body-centered cubic tungsten by WC → density of states within about 0.2 eV of the Fermi energy 0.467 states/eV per atom, Fermi velocity averaged over the Fermi surface 8.261 10⁵ m/s
B2 VRu by r²SCAN → density of states within about 0.2 eV of the Fermi energy 1.492 states/eV per atom, Fermi velocity averaged over the Fermi surface 3.225 10⁵ m/s, isotropic shear modulus μ (Hill approximation) 87.88 GPa, Hill-averaged Young's modulus 238.1 GPa, c11 365.4 GPa, c12 227.6 GPa
Si4 Ta1 W1 (space group #65), uniaxially strained by -2.25% along [001] by GGA-PBE → density of states within about 0.2 eV of the Fermi energy 0.240 states/eV per atom
In1 Mn1 Ni2 (space group #225), fixed MnCu2In cell by LDA → density of states within about 0.2 eV of the Fermi energy 0.678 states/eV per atom, Fermi velocity averaged over the Fermi surface 4.789 10⁵ m/s, electron spin polarization in an energy window around E_F -34.03 %, max. atomic spin moment m_s 3.805 μ_B [expt.: unstrained In1 Mn1 Ni2 (Fm-3m): ordered moment = 3.7 μB (for Mn, 15 K, XMCD)]
Ag3 Al3 Cu4 (space group #156) by WC (remark: doubtful) → density of states within about 0.2 eV of the Fermi energy 0.215 states/eV per atom
Ti2CSi (space group R-3m), +1.5% biaxial strain in the (10-10) plane, other dimensions held by GGA-PBEsol → density of states within about 0.2 eV of the Fermi energy 0.508 states/eV per atom, Fermi velocity averaged over the Fermi surface 3.840 10⁵ m/s, energy difference ΔE with respect to the unstrained lattice 7.303 meV per atom, average in-plane normal stress (+ tensile, − compressive) 5.753 GPa
Ag2 Li3 Mg3 (space group #38), (001) biaxial strain, ε = +1% by GGA-PBEsol → density of states within about 0.2 eV of the Fermi energy 0.355 states/eV per atom, energy difference ΔE with respect to the unstrained lattice 0.752 meV per atom, average in-plane normal stress (+ tensile, − compressive) 0.774 GPa
A15 V3Ge, uniaxially strained by +1% along [111] by GGA-PBEsol → density of states within about 0.2 eV of the Fermi energy 1.525 states/eV per atom, energy difference ΔE with respect to the unstrained lattice 0.545 meV per atom, uniaxial stress (+ tensile, − compressive) 1.471 GPa
Al1 Cl1 Li1 P1 (space group #160), fixed LiAlPBr cell by PBEsol+SOC → density of states within about 0.2 eV of the Fermi energy 0.418 states/eV per atom, Fermi velocity averaged over the Fermi surface 2.204 10⁵ m/s
As2 Pt1 Zn1 (space group #160) by PW91 → density of states within about 0.2 eV of the Fermi energy 0.562 states/eV per atom, Fermi velocity averaged over the Fermi surface 5.390 10⁵ m/s
WC-type molybdenum phosphide, under 5 GPa by rSCAN → density of states within about 0.2 eV of the Fermi energy 0.364 states/eV per atom, Fermi velocity averaged over the Fermi surface 6.506 10⁵ m/s
TaMoS4 (space group Cm) by rSCAN → density of states within about 0.2 eV of the Fermi energy 0.423 states/eV per atom